DFT results

HSE06+D3 predicts that Ba2InSbSe5 (Cmc21) has a calculated direct gap E$_g$^dir of 2.10 eV, a density of 5.85 g/cm3 and a decomposition energy ΔE$_d$ (compound minus competing phases) of -16 meV/atom. Measurements on Ba2InSbSe5 (orthorhombic) find a density of 5.65 g/cm³ (153 K, calculated from X-ray cell). HSE gives Au$_2$Ca$_2$O$_8$Sr$_3$ (Fmmm) a calculated direct gap E$_g$^dir of 3.00 eV. r²SCAN gives NaO$_6$SbSr$_3$ (R-3c) a calculated direct gap E$_g$^dir of 4.02 eV. HSE gives CdLa$_2$O$_6$Sn (P2$_1$/c) a calculated direct gap E$_g$^dir of 4.20 eV and a calculated E$_g$ (with SOC) of 4.19 eV. r²SCAN+D4 gives Sb2I3Cl3 (R3) a calculated direct gap E$_g$^dir of 2.95 eV. HSE predicts that AsNS2F6 (C2/m) has a calculated direct gap E$_g$^dir of 3.33 eV. r²SCAN+rVV10 predicts that CsGeBr3 (Pmc21) has a calculated direct gap E$_g$^dir of 0.96 eV. HSE predicts that AcCF$_2$Y (P3m1) has a calculated direct gap E$_g$^dir of 1.87 eV. HSE gives KSeTe (I-42d) a calculated direct gap E$_g$^dir of 1.59 eV. HSE gives F$_{23}$Hg$_6$Na$_3$Sn$_4$ (C2) a calculated direct gap E$_g$^dir of 3.34 eV. HSE gives NbO$_3$Rb (R3m) a calculated direct gap E$_g$^dir of 4.85 eV. HSE predicts that cubic perovskite CaCsF$_3$ has a calculated direct gap E$_g$^dir of 9.24 eV. HSE gives BLiMgN$_2$ (I-4m2) a calculated direct gap E$_g$^dir of 4.69 eV. HSE gives BaCuScTe3 (Cmcm) a calculated direct gap E$_g$^dir of 1.25 eV. HSE predicts that F$_5$Hg$_2$OTa (P-1) has a calculated direct gap E$_g$^dir of 4.27 eV. HSE predicts that Se$_3$Zr (P2$_1$/m) has a calculated direct gap E$_g$^dir of 1.38 eV. HSE predicts that monoclinic CNa$_2$O$_3$ has a calculated direct gap E$_g$^dir of 5.84 eV, a density of 2.54 g/cm3 and a decomposition energy ΔE$_d$ (compound minus competing phases) of -228 meV/atom. Experimentally, it has a density of 2.532 g/cm³ (at STP). HSE predicts that BaO$_5$Ti$_2$ (C2) has a calculated direct gap E$_g$^dir of 4.21 eV. HSE predicts that BeLiP (P4/nmm) has a calculated direct gap E$_g$^dir of 2.24 eV. HSE predicts that GeLi$_2$O$_3$ (Cmc2$_1$) has a calculated direct gap E$_g$^dir of 5.65 eV. In experiments on it, the optical gap is 6.0 eV. HSE gives CdK$_4$Sb$_2$ (R-3m) a calculated direct gap E$_g$^dir of 1.46 eV. HSE gives PbThI6 (P-31c) a calculated direct gap E$_g$^dir of 3.21 eV. HSE predicts that CMgN$_2$ (P6$_3$/mmc) has a calculated direct gap E$_g$^dir of 5.45 eV, a density of 2.45 g/cm3 and a decomposition energy ΔE$_d$ (compound minus competing phases) of -266 meV/atom. r²SCAN+rVV10 gives FeNaSe$_2$ (C2/c) a calculated direct gap E$_g$^dir of 1.33 eV.